Hf3Pd4Ti4Zr (#107) by r2SCAN → ρ_calc 9.718 g/cm³, mean NN distance 2.804 Å, a 4.493 Å, lattice parameter c 21.05 Å, average bond length from Zr to its 14 closest atoms 3.083 Å, average bond length from Hf to its 14 closest atoms 3.068 Å
Sc5Te3 (#193), Mo on the Sc site (5-fold site), 1 of 20 replaced by r2SCAN → average DOS within approximately ±0.4 eV of the Fermi level 0.810 states/eV per atom
H6IrK2Na (#225), Cd on the Ir site, 1 of 4 replaced by BLYP → net spin magnetic moment per cell 1 μB, maximum site-projected spin moment 0.123 μB
Al3GaN6Sc2 (#156), neutral vacancy on the N sublattice (site 3 of 6), 48-atom supercell, referenced to the pure elements by r2SCAN → formation energy 3.5 eV
SrAuBi (P-6m2), (11-20) surface, 7.2 Å film by HSE06 → calculated band-gap energy 0.0 eV
AsCuGa2Te2 (#119) by PET-MAD-S 1.6 (machine-learned potential) → bulk elastic modulus 54 GPa
O4TaY (#31) by r2SCAN → calculated band-gap energy 3.6 eV [lab value: O4TaY (P2/c): optical gap = 5.1 eV (at an unstated temperature, from absorption and luminescence, on a powder)]
La2N2Ni (#69) by r2SCAN → Debye temperature from elastic wave velocities 359.3 K
Cu2ZnSiSe2Te2 (C2) by PBEsol+D3(BJ) → calculated largest gap near EF 0.443 eV, calculated energy gap between occupied and unoccupied states 0.443 eV
epsilon-CW2, Br on the C site (site 1 of 2), 1 of 9 replaced by SOGGA → substitutional energy 7.5 eV
CaO6Sr2Tc (#87) by PBEsol+DMFT → largest paramagnetic-state d-shell local moment at long times 0.716 μB, largest instantaneous d-shell moment m_inst 1.749 μB, quasi-particle mass in units of the bare band mass 1.618
NiSi3Sr2 (#25), neutral vacancy on the Si sublattice (next to 2 Ni and 1 Si), 24 atoms per supercell by AM05 → average DOS within approximately ±0.4 eV of the Fermi level 0.436 states/eV per atom
Cd3ZnSe2Te2 (R3m), neutral Se vacancy (site 1 of 2), 32-atom cell, from the pure elements by SevenNet-0 (machine-learned potential) → formation energy 2.6 eV
NiO10Se2V2 (#2), neutral vacancy on the vanadium sublattice, 30-atom supercell, referenced to the pure elements by r2SCAN → formation energy 13.8 eV
HfSeTe (C2/m), sheet, 3 layers by r2SCAN → EA 4.9 eV
Fe3Mn2Ni3 (#99) by HSE06 → calculated band-gap energy 0.0 eV